DFT results

Sr2BN2F (space group Pnma)
functional: HSE06
lattice constant a: 9.860 Å
lattice constant b: 3.909 Å
lattice constant c: 10.23 Å
experiment: a = 9.891, b = 3.904, c = 10.193 Å (diffraction, on the paper's own axes)